{"formula": "AuAl", "sg": "P213", "case": "on the lattice of PtAl", "xc": "optB88-vdW", "density of states within about 0.2 eV of the Fermi level [states/eV per atom]": 0.182}
{"formula": "tetragonal Cu₄Hg", "sg": "I4/m, No. 87", "xc": "HSE06", "volume [Å³/atom]": 13.8}
{"formula": "B1 cadmium monosulfide", "case": "+1% isotropic strain within the (111) plane", "experiment": "unstrained CdS (F-43m): volume 24.81 Å³/atom (diffraction)", "xc": "TM", "volume [Å³/atom]": 20.2}
{"formula": "orthorhombic ScGe₂TaO₆", "sg": "Amm2, No. 38", "xc": "r2SCAN", "electron effective mass [m_e]": 0.57}
{"formula": "tetragonal GaHgCdAgTe₄", "sg": "I-4, No. 82", "xc": "AM05", "volume [Å³/atom]": 32.4}
{"formula": "orthorhombic ordered HgSe₀.₅Te₀.₅", "sg": "Pmn2₁, No. 31", "case": "lattice fixed to that of Cd₂SeTe", "xc": "r2SCAN", "mean distance to the nearest neighbour [Å]": 2.703, "mean distance from the Hg site to its 4 nearest neighbours [Å]": 2.750}
{"formula": "rhombohedral SnZn₂Ba", "sg": "R-3m, No. 166", "xc": "rev-vdW-DF2", "formation energy [eV/atom]": -0.28}
{"formula": "monoclinic AuKRbAs", "sg": "P2₁/m, No. 11", "case": "-2.25% isotropic strain within the (010) plane", "xc": "PBEsol", "remark": "doubtful", "static dielectric constant": 13.0}
{"formula": "NiZnGa", "sg": "Imma", "xc": "PET-OMat-S (machine-learned potential)", "lowest optical phonon at the zone centre (negative if imaginary) [cm⁻¹]": 98.70}
{"formula": "tetragonal InFeMn₂", "sg": "P4/mmm, No. 123", "xc": "MACE-MPA-0 (machine-learned potential)", "remark": "doubtful: it relaxed to a cell whose proportions differ from the given one's by over 8%", "lowest optical phonon at the zone centre (negative if imaginary) [cm⁻¹]": 112.5}
{"formula": "monoclinic ZnIn₂SiN₄", "sg": "Pm, No. 6", "xc": "r2SCAN", "formation energy [eV/atom]": -0.34}
{"formula": "tetragonal GaZn₂W", "sg": "P4/mmm, No. 123", "xc": "HSE12s+SOC", "volume [Å³/atom]": 14.5}